Simulation summary

Crystal	Space group	Case	Method	Remark	Result	experiment
zincblende CdTe	F-43m	Nb dopant on a Cd site (NbCd), 25% Nb	r2SCAN meta-GGA	-	calculated largest E_g near the Fermi energy 0.616 eV; calculated energy separation between the highest filled and lowest empty states 0.000 eV	undoped CdTe (F-43m): band gap = 1.44 eV (298 K)
HfSnGe2O8	C2/m	neutral vacant O site (VO) (next to 2 Ge and 1 Sn), 36-atom cell	MS1	-	calculated largest E_g near the Fermi energy 2.308 eV; calculated energy separation between the highest filled and lowest empty states 2.308 eV	-
Ga2SiO5	Cmcm	-	HSE06 hybrid DFT	-	calculated largest E_g near the Fermi energy 5.139 eV; calculated energy separation between the highest filled and lowest empty states 5.139 eV	-
Ga6AlSb7	P1	neutral Ga on the Sb site (GaSb) (site 2 of 7), 28-atom cell	HSE06 hybrid DFT	-	calculated largest E_g near the Fermi energy 0.644 eV; calculated energy separation between the highest filled and lowest empty states 0.000 eV	-
Ge3Si13	C2	-	HSEsol	-	calculated largest E_g near the Fermi energy 0.911 eV; calculated energy separation between the highest filled and lowest empty states 0.911 eV	-
Rb2PdHg2Cl8	C2/m	S dopant on a Cl site (SCl) (1-fold site), 1 in 16	r2SCAN meta-GGA	-	calculated largest E_g near the Fermi energy 1.018 eV; calculated energy separation between the highest filled and lowest empty states 1.018 eV	-
Ga4Al4NP7	P1	-	vdW-DF3-opt1	-	calculated largest E_g near the Fermi energy 0.241 eV; calculated energy separation between the highest filled and lowest empty states 0.241 eV	-
CuBC4N4	P-43m	Zn dopant on a N site (ZnN), 1 in 16	HSE06 hybrid DFT	-	calculated largest E_g near the Fermi energy 1.458 eV; calculated energy separation between the highest filled and lowest empty states 1.458 eV; M_tot per cell 1 μB; maximum site-projected spin moment 0.741 μB	-
Ru3Sn7	Im-3m	-	HSE06 hybrid DFT	doubtful	calculated largest E_g near the Fermi energy 0.231 eV	band gap = 0 eV (metallic, no gap)
In5Al2P7	P1	-	r2SCAN meta-GGA	-	calculated largest E_g near the Fermi energy 1.669 eV; calculated energy separation between the highest filled and lowest empty states 1.669 eV	-
Sn2Ge2SeTe3	R3m	neutral vacant Se site (VSe), 32-atom cell	HSE06 hybrid DFT	-	calculated largest E_g near the Fermi energy 0.368 eV	-
Ba3Ca3As2P4	P-62m	neutral native As interstitial (As_{i}), 36-atom cell	HSE06 hybrid DFT	-	calculated largest E_g near the Fermi energy 1.094 eV; calculated energy separation between the highest filled and lowest empty states 0.000 eV	-
SrScPO	Pmc21	Cl substituting for O, 1 in 8	HSE06 hybrid DFT	-	calculated largest E_g near the Fermi energy 1.730 eV; calculated energy separation between the highest filled and lowest empty states 0.000 eV	-
Zr2PtS6	P-3m1	-	PBE0	-	calculated largest E_g near the Fermi energy 1.881 eV; calculated energy separation between the highest filled and lowest empty states 1.881 eV	-
MoGe5N8	Pmna	far pair	HSE06 hybrid DFT	doubtful	calculated largest E_g near the Fermi energy 0.726 eV	-
Sb6SeTe8	-	neutral vacant Sb site (VSb) (next to 1 Se and 5 Te) in a sheet, 30-atom cell	vdW-DF3-opt2	-	calculated largest E_g near the Fermi energy 0.302 eV; calculated energy separation between the highest filled and lowest empty states 0.000 eV	-
hexagonal Li3Sb	P63/mmc	under +2.4% of biaxial strain in the (0001) plane	SCAN	-	calculated largest E_g near the Fermi energy 0.923 eV; calculated energy separation between the highest filled and lowest empty states 0.923 eV	Li3Sb (hexagonal, P63/mmc): band gap = 1.0 eV (n-type)
Sr3Ga3Si2SbO14	P321	Cd dopant on a Ga site (CdGa), 1 in 6	HSE06 hybrid DFT	-	calculated largest E_g near the Fermi energy 3.838 eV; calculated energy separation between the highest filled and lowest empty states 1.094 eV; M_tot per cell 1 μB; maximum site-projected spin moment 0.248 μB	-
RbAgSiF6	P312	-	HSEsol	-	calculated largest E_g near the Fermi energy 5.298 eV; calculated energy separation between the highest filled and lowest empty states 5.298 eV	-
GaAlPAs	P3m1	neutral As on the Al site (AsAl), 36-atom cell	GW (G0W0 from r2SCAN)	-	calculated largest E_g near the Fermi energy 0.944 eV; calculated energy separation between the highest filled and lowest empty states 0.944 eV	-
BaLa2ZnO5	I4/mcm	-	HSE06 hybrid DFT	-	calculated largest E_g near the Fermi energy 4.652 eV; calculated energy separation between the highest filled and lowest empty states 4.652 eV	optical gap = 4.7 eV (roughly, from a Tauc plot for an indirect gap, at an unstated temperature, by diffuse reflectance, on a powder)
Cu2ZnSiSe4	I-42m	-	HSE06 hybrid DFT	-	calculated largest E_g near the Fermi energy 1.597 eV; calculated energy separation between the highest filled and lowest empty states 1.597 eV	Cu2ZnSiSe4 (wurtz-stannite, Pmn21): band gap = 2.2 eV (indirect, E parallel to c, extrapolated to 0 K)
AlOCl	-	2D sheet	HISS	-	calculated largest E_g near the Fermi energy 6.683 eV; calculated energy separation between the highest filled and lowest empty states 6.683 eV	-
tetragonal ZrO2	-	Ba dopant on a Zr site (BaZr), 1 in 16	DFT-LDA	-	calculated largest E_g near the Fermi energy 3.564 eV; calculated energy separation between the highest filled and lowest empty states 3.564 eV	undoped ZrO2 (tetragonal, P42/nmc): band gap = 5.8 eV
Ba2MgS2I2	I4/mmm	-	TM	-	calculated largest E_g near the Fermi energy 2.376 eV; calculated energy separation between the highest filled and lowest empty states 2.376 eV	-
MgZn3SSe3	Cm	Sb dopant on a Mg site (SbMg), 1 in 4	HSE06 hybrid DFT	-	calculated largest E_g near the Fermi energy 0.681 eV; calculated energy separation between the highest filled and lowest empty states 0.000 eV	-
ZrSn3S8	P3m1	Pb dopant on a Sn site (PbSn) (site 3 of 3), 11.1% Pb	SCAN+rVV10	-	calculated largest E_g near the Fermi energy 1.085 eV; calculated energy separation between the highest filled and lowest empty states 1.085 eV	-
orthorhombic InS	Pnnm	Bi substituting for In, 25% Bi	AM05	doubtful: it relaxed to a cell whose proportions differ from the given one's by over 8%	calculated largest E_g near the Fermi energy 0.685 eV; calculated energy separation between the highest filled and lowest empty states 0.685 eV	undoped InS (β, orthorhombic, Pnnm): band gap = 2.07 eV (indirect)
Na2ZnGe2Se6	Fmmm	Li dopant on a Zn site (LiZn), 1 in 4	HSE06 hybrid DFT	-	calculated largest E_g near the Fermi energy 2.367 eV; calculated energy separation between the highest filled and lowest empty states 0.000 eV	undoped Na2ZnGe2Se6 (tetragonal): band gap = 2.36 eV
sinoite (Si2N2O)	-	-	DSH	-	calculated largest E_g near the Fermi energy 8.130 eV; calculated energy separation between the highest filled and lowest empty states 8.130 eV	-
MgSiO3 post-perovskite	-	Ca dopant on a Mg site (CaMg), 1 in 12	vdW-DF-cx	-	calculated largest E_g near the Fermi energy 4.992 eV; calculated energy separation between the highest filled and lowest empty states 4.992 eV	undoped MgSiO3 (enstatite, Pbca): band gap = 8.8 eV (300 K, normal-incidence specular reflectance)
ScAlTa2O8	P2/m	Ge substituting for Al, 1 in 4	r2SCAN meta-GGA	-	calculated largest E_g near the Fermi energy 2.739 eV; calculated energy separation between the highest filled and lowest empty states 0.000 eV	-